When Sr3Zr2O5S2 (space group Cmc21) is calculated with r2SCAN, the volume per atom is 17 Å³ per atom. We ran r2SCAN on interstitial He in ZrAs2O7 (space group P-1) (remark: in a cell of 20 atoms) and found that its binding energy (BE) of one additional He atom is -0.07 eV and its volume change on inserting one He atom is 6.5 Å^3. When Ba₁₆Cu₇ThHfTe₇O₄₈ (space group Amm2) is calculated with r2SCAN+U, the volume per atom is 14 Å³ per atom. We ran r2SCAN on Ba₃Nb₈O₁₁F₂ (space group I4/mmm) and found that its shear modulus of elasticity is 76 GPa and its elastic modulus (E) is 195 GPa. We ran HSE06+D3 on InBr (space group Cmcm) and found that its volume per atom is 31 Å³ per atom. In the lab, it shows a volume of 32.67 Å³/atom (diffraction). We ran HSE06 on Mg₂NiZn₂Ge (space group C2/m) and found that its formation energy is -0.2 eV atom⁻¹. When CaMg₅MnO₈ (space group Immm) is calculated with HSE06, the formation energy is -2.6 eV atom⁻¹. We ran r2SCAN on Na₁₄Tl (space group P4₂/mnm) and found that its shear modulus of elasticity is 3 GPa and its elastic modulus (E) is 8 GPa.